Compound	Space group	Theory	Atomic volume [Å^3/atom]	expt.
Na$_{2}$ClF	No. 129	DFT-r2SCAN	18.1	-
YScAl$_{2}$	No. 225	DFT-r2SCAN	21.2	-
La$_{2}$MgS$_{3}$	No. 164	DFT-r2SCAN	23.1	-
Ca3Cu7Al2	R-3m	DFT-r2SCAN	16.5	-
C$_{10}$H$_{13}$N$_{3}$O	No. 2	r2SCAN+rVV10	8.5	-
RbCdGeP$_{2}$	No. 2	r2SCAN+rVV10	25.6	-
YMg$_{7}$Ag$_{5}$	No. 44	DFT-r2SCAN	20.2	-
Sr₄AuN	I4₁/a, No. 88	DFT-r2SCAN	33.4	-
KAsSeS	No. 9	r2SCAN+rVV10	29.1	-
ZnRhF7	Imma	DFT-r2SCAN	14.6	-
Rb$_{2}$AgYbCl$_{6}$	No. 225	r2SCAN+rVV10	28.6	-
Ag2PbRhCl8	P-1	r2SCAN+rVV10	24.0	-
PbAl$_{2}$Ti$_{2}$O$_{8}$	No. 147	DFT-r2SCAN	15.4	-
C$_{5}$H$_{6}$N$_{2}$O$_{2}$	No. 72	r2SCAN+rVV10	8.6	volume 9.03 Å³/atom (100 K, diffraction)
ErRuGe	Pnma	DFT-r2SCAN	18.2	-
C26H28N4O10	P-1	r2SCAN+rVV10	8.9	-
La$_{8}$P$_{3}$Te$_{4}$Se	No. 166	r2SCAN+rVV10	30.6	-
AgCu$_{2}$I$_{4}$	No. 111	r2SCAN+rVV10	31.4	-
Sc$_{3}$RhIr$_{2}$	No. 164	DFT-r2SCAN	16.6	-
TaPt	No. 51	DFT-r2SCAN	16.2	-
PdAlSi	F-43m	DFT-r2SCAN	16.1	-
C$_{28}$H$_{34}$N$_{4}$	No. 2	r2SCAN+rVV10	8.4	-
4H-NbSe$_{2}$	No. 187	r2SCAN+rVV10	22.4	volume 21.56 Å³/atom (diffraction)
Ba$_{2}$SrY$_{2}$Cu$_{2}$PtO$_{10}$	No. 12	r2SCAN+U	14.0	-
SrIrIn$_{3}$Ga	No. 51	DFT-r2SCAN	23.2	-
Tl2HgUS4	P2/m	r2SCAN+rVV10	29.4	-
CrRu$_{6}$Ir$_{2}$	No. 12	DFT-r2SCAN	13.6	-
PrCuSn$_{2}$	No. 63	DFT-r2SCAN	23.9	-
RbTi$_{2}$Br$_{6}$	No. 12	r2SCAN+U+rVV10	33.6	-
RuZn	No. 129	DFT-r2SCAN	13.5	-
Ba$_{6}$La$_{2}$Co$_{4}$O$_{15}$	No. 9	r2SCAN+U	16.0	-
PuOCl2	Immm	r2SCAN+rVV10	23.5	-